First-principles data

SeO2 (space group P4_12_12); r²SCAN; mean atomic volume: 14.7 Å3/atom [experiment: SeO2 (P42/mbc): volume = 14.65 Å³/atom (173 K, diffraction)]
HfS2 (space group Pnma); HISS; mean atomic volume: 17.7 Å3/atom